First-principles data

When GaBiO4 (Cmmm) is calculated with SevenNet-l3i5 (machine-learned potential), the incompressibility is 139 GPa. We ran GAM on Ba$_2$O$_6$PSb (Fm-3m) and found that its incompressibility is 130 GPa. When Pd$_3$V (Pm-3m) is calculated with DFT-PBEsol, the incompressibility is 212 GPa. Measurements on Pd3V (I4/mmm) find a bulk modulus of 180.3 GPa (ultrasonic sound velocities at 10 MHz). When NaAsTi2O6 (C2/m, no. 12) is calculated with DFT-PBEsol, the incompressibility is 81 GPa.